Q: What does MACE-MPA-0 (machine-learned potential) give for GeIrRuV [P4mm]?
A: The volume per atom is 13.8 Å^3/atom.

Task: estimate the GGA-PBEsol result for As$_{4}$BrKO$_{6}$ [P6/mmm] (lattice parameters set to KAs$_{4}$O$_{6}$Cl values).
Answer: calculated band gap 3.04 eV

Task: estimate the GGA-PBEsol result for hexagonal titanium diboride (remark: without LO-TO splitting).
Answer: ω$_{max}$(Γ) 905 cm⁻¹

Q: What does GGA-PBE give for cubic zinc selenide ([111] axis strained uniaxially by +1%)?
A: The volume per atom is 24.4 Å^3/atom.
Experiment gives unstrained ZnSe (F-43m) a volume of 22.76 Å³/atom (diffraction).

Q: What does HSE03 give for boron nitride [F-43m] ([110] axis strained uniaxially by -1.2%)?
A: The calculated smallest direct gap is 10.13 eV.
As measured, BN (hexagonal (layered), P63/mmc) has a smallest direct gap of 6.42 eV (film, 300 K, photocurrent excitation spectroscopy).

Q: What does GGA-PBEsol give for ThCr2Si2-type As$_{2}$BaRu$_{2}$ [I4/mmm]?
A: The density of states N(E) averaged over approximately E$_{F}$ ± 0.2 eV is 0.354 states/eV per atom.

Q: What does rigid-ion Morse (force field) give for ordered Mg$_{0.5}$Zn$_{0.5}$O [R-3m] ([1-100] axis strained uniaxially by -1.6%)?
A: The volume per atom is 9.2 Å^3/atom.

Task: estimate the GGA-PBEsol result for Al$_{3}$Pt$_{2}$ [P-3m1].
Answer: phonon-limited in-plane resistivity ρ$_{ab}$ at 300 K 5.267 μΩ·cm, ρ$_{ph}$(300 K) along c 9.342 μΩ·cm, dimensionless electron–phonon coupling λ$_{el}$-ph 0.168 and electron mean free path (EMFP) at 300 K 29.43 nm